First-principles data

ilmenite NaBiO3 [R-3] (at 1.5 GPa) was studied in DFT (PBEsol), where its volume equals 14.5 Å³/atom. In the lab, NaBiO3 (R-3) at ambient pressure shows a volume of 14.30 Å³/atom (diffraction).
Within PET-MAD-S 1.6 (machine-learned potential), YSc2N3 [P-3m1] is found to have a volume of 12.4 Å³/atom.